Computed values

K6 Se4 Zn1 in P6₃mc, no. 186 was studied in r²SCAN+rVV10, where its theoretical energy band gap equals 2.01 eV.
Within HSE, B16 Cu1 P16 Si31 in C2, no. 5 is found to have a theoretical energy band gap of 0.06 eV.
Within r²SCANh, O5 S1 Sn1 in C2/c, no. 15 is found to have a theoretical energy band gap of 4.79 eV.
Mg5 S4 Se1 in R3̄m, no. 166 was studied in HSE, where its theoretical energy band gap equals 2.94 eV.
Al1 Cd2 Cu1 Te4 in I4̄2m, no. 121 was studied in HSE, where its theoretical energy band gap equals 1.84 eV.
Ag2MgSnTe4 in I-42m was studied in HSE, where its theoretical energy band gap equals 0.84 eV.
Within r²SCAN, O48 Sr16 Ta7 V1 Y8 in I4/m, no. 87 is found to have a theoretical energy band gap of 2.44 eV.
Within r²SCAN, HfV2Ga4 in I4/mmm is found to have a theoretical energy band gap of 0.00 eV. Experimentally, HfV2Ga4 (I4/mmm) has a band gap of 0 eV (a metal, no gap).
Within HSE, Ca2 Co1 Ge2 O7 in P4̄2₁m, no. 113 is found to have a theoretical energy band gap of 3.38 eV.
Within HSE, Bi7 Ge8 Ta1 Te20 in Cm, no. 8 is found to have a theoretical energy band gap of 0.44 eV.
otavite (cadmium carbonate) was studied in HSE, where its theoretical energy band gap equals 4.83 eV.
K3VO4 in I-42m was studied in HSE, where its theoretical energy band gap equals 5.46 eV.
K2 O8 Rb1 Tb1 V2 in P3̄m1, no. 164 was studied in HSE (remark: 4f levels left out), where its theoretical energy band gap equals 4.98 eV.
Ga4 In2 O9 in C2/m, no. 12 was studied in HSE, where its theoretical energy band gap equals 3.62 eV.
C₂H₂N₆ in P2₁/c, no. 14 was studied in an optimally tuned hybrid, where its theoretical energy band gap equals 6.51 eV.
Within an optimally tuned hybrid with spin-orbit coupling, Ca3 Mo1 O6 in R3̄, no. 148 is found to have a theoretical energy band gap of 4.64 eV.
Ga5 Hf1 La3 O14 in P321, no. 150 was studied in DD-RSH-CAM with spin-orbit coupling, where its theoretical energy band gap equals 6.99 eV.
Y₂O₂Se (yttrium oxyselenide) in P3̄m1, no. 164 was studied in G0W0 with spin-orbit coupling, where its theoretical energy band gap equals 3.80 eV.
Within r²SCAN, Ta₂B (ditantalum boride) in I4/mcm, no. 140 is found to have a theoretical energy band gap of 0.00 eV. When it is measured, the band gap is 0 eV (C16 (Al2Cu type), a metal, no gap).
Ag1 Hg1 Se3 Tl1 in Cm, no. 8 was studied in HSE, where its theoretical energy band gap equals 0.00 eV.
Ag1 Gd2 O4 in Cmce, no. 64 was studied in HSE, where its theoretical energy band gap equals 1.19 eV.
Ag8 Bi7 F32 Mo1 in C2/m, no. 12 was studied in r²SCAN0, where its theoretical energy band gap equals 3.74 eV.
Within r²SCAN, Ga1 Se3 Y4 in Pm3̄m, no. 221 is found to have a theoretical energy band gap of 0.00 eV.
Ba2 Cu1 O4 Sc1 in P4/mmm, no. 123 was studied in HSE, where its theoretical energy band gap equals 3.45 eV.